Computed values

Q: What does mBEEF give for the LaCu₂GaGe (100) surface in No. 129 (d_slab = 8.4 Å)?
A: The calculated energy gap is 0.00 eV.

Q: What does DFT (r2SCAN) give for the (10-11) surface of RhPd4 in R-3m (7.1 Å film)?
A: The E_vac − E_F is 4.91 eV.

Task: estimate the DFT (PBEsol) result for Mg₂Cd₃S₄Se in No. 44.
Answer: mean atomic volume 24.5 Å^3/atom

In the lab, undoped CdZnSe2 (alloy, F-43m) shows a band gap of 2.1 eV (experimental value quoted from Adachi's 2009 compilation).
Q: What does hybrid DFT (HSE06) give for antimony replacing selenium in CdZnSe₂ in No. 122 (substituted fraction x = 1/16) (remark: doubtful)?
A: The calculated widest DOS gap near the Fermi level E_F is 0.801 eV and the total spin magnetic moment of the cell is 1 μB.

Task: estimate the DFT (r2SCAN) result for nickel replacing cobalt in Ca₂CoCuN₂ in No. 47 (substituted fraction x = 1/4).
Answer: length of lattice vector a 3.532 Å, unit-cell parameter b 3.694 Å, unit cell dimension c 6.891 Å, mean distance between the dopant and its 2 nearest neighbours 1.782 Å and change in cell volume per atom -0.340 %

Task: estimate the hybrid DFT (HSE06) result for the (10-10) surface of Cu5Al in P-62m (3.8 Å film).
Answer: calculated energy gap 0.00 eV

Task: estimate the DFT-LDA result for the (100) surface of Ir2CoZn in I-4m2 (9.2 Å film).
Answer: calculated energy gap 0.00 eV

Q: What does DFT (PBEsol) give for Cu substituting for Ni (next to 3 Co, 2 Fe and 7 Ni) in FeCo7Ni4 in Cm (1 in 12)?
A: The DOS within ~0.4 eV of E_F is 1.099 states/eV per atom, the spin polarisation near the Fermi level is -58.01 %, the total spin magnetic moment of the cell is 48.89 μB and the maximum atom-resolved spin moment is 2.526 μB.